First-principles data

Q: What does PBEsol give for Y2HfNbSi2 (P-4m2) (on the lattice of Y2TaNbSi2)?
A: The near-Fermi-level density of states (DOS, window half-width ≈ 0.2 eV) is 1.030 states/eV per atom, the direction-averaged Drude plasma frequency is 2.919 eV, the ħω_p,ab is 3.101 eV, the intraband plasma energy for polarisation parallel to the c axis is 2.515 eV, the orientationally averaged ρλ figure of merit is 17.14 10⁻¹⁶ Ω m² and the ρ0λ within the basal plane is 14.63 10⁻¹⁶ Ω m².

Q: What does LAK give for tetragonal In2Al2SbAs3 (P-4m2, tetragonal)?
A: The volume per atom is 28.2 Å³ per atom.

Q: What does HSE06 give for CaNi4S6O2 (R-3m) (remark: doubtful: the cell and its end members may not have kept one structure)?
A: The ΔE_mix vs. R-3m CaNi4O8 and R-3m CaNi4S8 is 113.2 meV/atom.

Task: estimate the r2SCAN result for rhombohedral MgHg3SeTe3 (R3m, rhombohedral).
Answer: calculated bandgap energy 0.00 eV

Q: What does SG4 give for tetragonal Ir2GaAl (P4/mmm, tetragonal) (lattice fixed to that of Co2GaAl)?
A: The near-Fermi-level density of states (DOS, window half-width ≈ 0.2 eV) is 0.238 states/eV per atom and the average Fermi velocity is 4.012 10⁵ m/s.

Q: What does r²SCAN+D3(BJ) give for trigonal HfSnTe4 (P3m1, trigonal)?
A: The volume per atom is 32.3 Å³ per atom.

Task: estimate the HSE06 result for monoclinic Ba2V3O9 (P21, monoclinic) (-0.5% (001) biaxial strain).
Answer: volume per atom 15.0 Å³ per atom
Measurements on unstrained Ba2V3O9 (P21) find a volume of 14.70 Å³/atom (diffraction).

Q: What does PET-OMAD-S (machine-learned potential) give for monoclinic Mg6SSe2Te3 (Pm, monoclinic) (-1.2% (100) biaxial strain)?
A: The energy relative to the unstrained structure is 1.470 meV/atom and the avg. in-plane stress (+ = tension) is -0.693 GPa.

Task: estimate the HSE06 result for monoclinic Al3Ga2Sb2As3 (Cm, monoclinic) (ε_biax = +1% in the (001) plane, all other strains zero).
Answer: calculated min. direct gap 1.645 eV, energy relative to the unstrained structure 2.437 meV/atom and avg. in-plane stress (+ = tension) 1.514 GPa

Task: estimate the r²SCAN-L result for Mg4ScAg3 (Im-3m) (remark: doubtful: the cell and its end members may not have kept one structure).
Answer: ΔE_mix vs. Pm-3m MgSc and Pm-3m MgAg 112.0 meV/atom

Q: What does PET-OMAD-S+D3(BJ) (machine-learned potential) give for YSc4AlN6 (Pmmm)?
A: The B0 is 204 GPa.

Q: What does r2SCAN give for scheelite-type CaMoO4 (I41/a)?
A: The volume per atom is 13.0 Å³ per atom.
In the lab, it shows a volume of 12.98 Å³/atom (diffraction).